Simulation summary

zinc-blende ZnSe (F-43m)
functional: r²SCAN+rVV10
volume: 22 Å³ per atom
experiment: volume = 22.55 Å³/atom (diffraction)

scandium titanium nitride ScTiN2 (I41/amd)
functional: GGA-PBEsol
volume: 10 Å³ per atom

potassium samarium oxide KSmO2 (R-3m)
functional: r²SCAN
volume: 17 Å³ per atom

HfOS (P213)
functional: r²SCAN+rVV10
volume: 15 Å³ per atom

LaIrS3 (Cmcm)
functional: r²SCAN
volume: 20 Å³ per atom

Sr2B2O5 (C2/c)
functional: r²SCAN
volume: 11 Å³ per atom
experiment: Sr2B2O5 (P21/c): volume = 13.66 Å³/atom (295 K, diffraction)

strontium zinc nitride SrZn2N2 (P-3m1)
functional: r²SCAN+rVV10
volume: 13 Å³ per atom

sodium strontium tantalum oxide Na2SrTa2O7 (I4/mmm)
functional: r²SCAN
volume: 13 Å³ per atom

ytterbium tin germanide Yb2SnGe2 (P4/mbm)
functional: r²SCAN
volume: 23 Å³ per atom

NaPb7S8 (P4/mmm)
functional: r²SCAN
volume: 26 Å³ per atom

Zr-Nb-Ga compound Zr3Nb2Ga3 (P63/mcm)
functional: GGA-PBEsol
volume: 18 Å³ per atom

TiReMn (P-3m1)
functional: r²SCAN
volume: 14 Å³ per atom

calcium magnesium rhodium hydride CaMgRhH6 (F-43m)
functional: r²SCAN
volume: 9 Å³ per atom

MoPo2Se2 (P-6m2)
functional: r²SCAN+rVV10
volume: 27 Å³ per atom

TeO2 (P21/c)
functional: r²SCAN
volume: 16 Å³ per atom
experiment: TeO2 (P41212): volume = 14.70 Å³/atom (diffraction)

Ba-Ni-Au compound Ba4NiAu (Pmc21)
functional: GGA-PBEsol
volume: 40 Å³ per atom

ε-HfH2 (I4/mmm)
functional: r²SCAN
volume: 9 Å³ per atom
experiment: volume = 8.79 Å³/atom (diffraction)

ordered CuTe0.75Se0.25 (Pmm2)
functional: r²SCAN+rVV10
volume: 22 Å³ per atom

Na5Li4Ta3S12 (I-42m)
functional: r²SCAN
volume: 25 Å³ per atom

Zn-Ga compound ZnGa4 (P4/mmm)
functional: r²SCAN+rVV10
volume: 18 Å³ per atom

Ba5CaC12O12N12 (R-3)
functional: r²SCAN+rVV10
volume: 13 Å³ per atom

lithium platinum boride Li5Pt3B (P-62m)
functional: r²SCAN
volume: 13 Å³ per atom

Sc2TcH2 (I4/mmm)
functional: r²SCAN
volume: 12 Å³ per atom

lead magnesium selenide PbMgSe2 (Pmn21)
functional: rev-vdW-DF2
volume: 25 Å³ per atom

β-P4S5
functional: r²SCAN+rVV10
volume: 23 Å³ per atom
experiment: volume = 23.20 Å³/atom (diffraction)

ScI2Cl (Immm)
functional: r²SCAN+rVV10
volume: 34 Å³ per atom

SnPBr (P3m1)
functional: r²SCAN+rVV10
volume: 30 Å³ per atom

vanadium nickel antimonide VNiSb (P63/mmc)
functional: r²SCAN
volume: 15 Å³ per atom

Cs3Ca2H4F3 (I4/mmm)
functional: r²SCAN+rVV10
volume: 20 Å³ per atom

GaSi2P (R3m)
functional: r²SCAN
volume: 20 Å³ per atom

rubidium sodium thallium chloride Rb2NaTlCl4 (R-3m)
functional: r²SCAN+rVV10
volume: 27 Å³ per atom

strontium mercury titanium oxide SrHgTi2O6 (P42/nmc)
functional: r²SCAN
volume: 12 Å³ per atom